First-principles data

crystal; symmetry; case; functional; remark; result; experiment
Ir4In4AlB; C2/m; -; PBEsol; -; mean atomic volume 16.6 A^3/atom; -
Na2InScS4; P-3m1; -; PET-MAD-S 1.6 (machine-learned potential); -; formation energy per atom -1.58 eV per atom; -
ScSb2Se2S2Br; C2/m; -; r2SCAN+D3(BJ); -; "a-axis lattice constant 12.55 Å; cell length b 3.804 Å; c-axis lattice parameter 9.403 Å; theoretical density 4.902 g cm⁻³; nearest-neighbor distance averaged over all atoms 2.688 Å; conventional-cell β 117.0 degrees"; -
SrPbN2; I-42d; -; HSE06; -; computed bandgap 1.22 eV; -
Rb2PbCd2Se4; C2/m; +2% uniaxial strain along [010]; DD-RSH-CAM; -; computed bandgap 2.41 eV; -
KBaBO3; C2/m; -; SevenNet-0 (machine-learned potential); -; "Hill-averaged shear modulus GH 21.76 GPa; VRH Young's modulus 57.94 GPa; ν (Hill average) 0.331; aggregate compressional wave velocity VP 4.613 km s⁻¹; vt (polycrystal) 2.317 km s⁻¹; Debye temperature ΘD from the average sound velocity 306.6 K"; -
CuAlBi; P6_3mc; -; HSE06; -; compression modulus 60 GPa; -
TaNb4Mo; Cmmm; -; r2SCAN+SOC; -; "DOS within ~0.4 eV of EF 1.167 states/eV per atom; mixing energy relative to Nb5Mo and Ta5Mo in the Cmmm structure -8.534 meV atom⁻¹"; -
CsK2Br3; Immm; at 6 GPa; evGW@r2SCAN; -; computed minimum direct band gap 8.030 eV; -
Ga2Al2BAs5; R3m; +0.5% biaxial strain in the (10-10) plane; r2SCAN; -; computed bandgap 0.38 eV; -
Mg4PdIn; I422; -; PET-OMat-S (machine-learned potential); -; "elastic constant C44 19.80 GPa; ν (Hill average) 0.392"; -
BaSeSO6; R3; -; HSE06+D3(BJ); -; compression modulus 9 GPa; -
Ga3AlPAs3; Pmm2; -; HSE06; -; formation energy per atom -0.52 eV per atom; -
AgAlS2; P-4m2; -; HSE06; -; computed bandgap 2.72 eV; AgAlS2 (chalcopyrite, I-42d): band gap = 3.13 eV
TiSnPtSe6; P312; -; vdW-DF2; -; mean atomic volume 27.2 A^3/atom; -
Sc2ZnC; P6_3/mmc; -; r2SCAN+SOC; -; DOS within ~0.2 eV of EF 0.850 states/eV per atom; -
BaPtTe; P6_3/mmc; -; PBEsol; -; lowest optical phonon frequency at Γ (imaginary shown as negative) 45.35 1/cm; -
B2PAs; I-42d; -4.5% uniaxial strain along [110], other dimensions held; PBEsol+D3; -; computed bandgap 0.56 eV; -
LaZnGaAl2; Imm2; -; MACE-MPA-0 (machine-learned potential); -; compression modulus 73 GPa; -
InBiTa2O8; P-1; -; r2SCAN; -; frequency of the highest optical mode at Γ in the computed cell 871.9 1/cm; -
Ru2Al2Ge; P-3m1; on the lattice of Co2Al2Ge; PBEsol; without LO-TO splitting; highest phonon wavenumber at q = 0 (without LO–TO splitting) 464 1/cm; -
Nb2Ni3Co; R-3m; at 2.5 GPa; PET-MAD-S 1.6 (machine-learned potential); -; mean atomic volume 12.5 A^3/atom; -
Sn2Sb2Te4Se; Cm; -; PBEsol; doubtful: differences from other cells or methods may come from unequal k-meshes, smearings or other settings; frequency of the highest optical mode at Γ in the computed cell 137.2 1/cm; -
TiGeO4; Cmmm; -; PBEsol; without LO-TO splitting; highest phonon wavenumber at q = 0 (without LO–TO splitting) 808 1/cm; -
MoRuNi2; C2/m; -; GAM; -; mean atomic volume 12.7 A^3/atom; -
NOCl; P21/c; at 4 GPa; rVV10; -; lowest optical phonon frequency at Γ (imaginary shown as negative) 63.70 1/cm; -
HfW2N; Cmmm; -; MS2; -; "DOS within ~0.2 eV of EF 0.697 states/eV per atom; ⟨vF⟩ 3.527 10⁵ m/s"; -
orthorhombic tridymite (SiO2); C222_1; +1% biaxial strain in the (001) plane; DD-RSH-CAM; -; computed bandgap 10.99 eV; unstrained SiO2 (phase not stated): band gap = 8.95 eV
K6B2AsP3; P1; -; PBEsol; without LO-TO splitting; highest phonon wavenumber at q = 0 (without LO–TO splitting) 1107 1/cm; -
hexagonal FeGe; P6/mmm; -; PBEsol+SOC; -; computed bandgap 0.00 eV; band gap = 0 eV (hexagonal kagome (CoSn type), metallic, no gap)
Mg3ZnGe4O12; C2; -; HSE06; doubtful: it includes the strain energy of another functional's geometry; mixing energy relative to MgGeO3 and ZnGeO3 in the C2/c structure 1.624 meV atom⁻¹; -
In2GaAlSb3P; Cm; -; rMS-RPBEl; -; formation energy per atom -0.14 eV per atom; -